Simulation summary

trigonal B2K3Nb3O12 [P31m, No. 157]; HSE06; calculated least direct gap 3.97 eV; calculated band gap with spin-orbit coupling 3.92 eV
orthorhombic H2IKSe [Pmma, No. 51]; r2SCAN+rVV10; calculated least direct gap 4.12 eV; calculated band gap with spin-orbit coupling 3.90 eV
triclinic C11H9F2N3O [P-1, No. 2]; HSE06; calculated least direct gap 4.50 eV; calculated band gap with spin-orbit coupling 4.47 eV
Ca4SbI5 [C2/m]; r2SCAN+rVV10; calculated least direct gap 1.81 eV; calculated band gap with spin-orbit coupling 1.69 eV
Cs2AmBr6 [P-3m1]; HSE06; calculated least direct gap 0.85 eV
triclinic AgNi2O6Te [P1, No. 1]; r2SCAN+U; calculated least direct gap 0.37 eV; calculated band gap with spin-orbit coupling 0.24 eV
tetragonal AgF6InMg [P4_2nm, No. 102]; GW (G0W0 from r2SCAN); calculated least direct gap 5.56 eV; quasiparticle weight at valence top 0.80; quasiparticle weight at conduction bottom 0.87; calculated band gap with spin-orbit coupling 5.24 eV; calculated least direct gap with spin-orbit coupling 5.49 eV
wolframite-type MgMoO4; GW (G0W0 from r2SCAN); calculated least direct gap 4.35 eV; quasiparticle weight at valence top 0.74; quasiparticle weight at conduction bottom 0.78; calculated band gap with spin-orbit coupling 4.35 eV; calculated least direct gap with spin-orbit coupling 4.35 eV; vs expt.: MgMoO4 (C2/m): band gap 4.97 eV (single crystal, optical absorption edge)
triclinic F12Mn3NaRb2 [P-1, No. 2]; HSE06; calculated least direct gap 3.65 eV
CuPS4 [C2/c]; HSE06; calculated least direct gap 1.80 eV; calculated band gap with spin-orbit coupling 1.71 eV
monoclinic C4H2Cl2N4O2 [C2/c, No. 15]; HSE06; calculated least direct gap 3.57 eV; calculated band gap with spin-orbit coupling 3.50 eV
Y2ReO5 [I4/m]; HSE06; calculated least direct gap 2.04 eV; calculated band gap with spin-orbit coupling 1.90 eV; calculated least direct gap with spin-orbit coupling 1.92 eV
Cd3SiO5 [P4/nmm]; HSE06; calculated least direct gap 2.52 eV; calculated band gap with spin-orbit coupling 2.51 eV
CuFeI2Cl2 [P1]; HSE06; calculated least direct gap 1.93 eV; calculated band gap with spin-orbit coupling 1.78 eV
triclinic C12H19Cl3N2O [P1, No. 1]; r2SCAN+rVV10; calculated least direct gap 3.82 eV
monoclinic Ag5Ra2S6Yb [C2/m, No. 12]; HSE06; calculated least direct gap 0.86 eV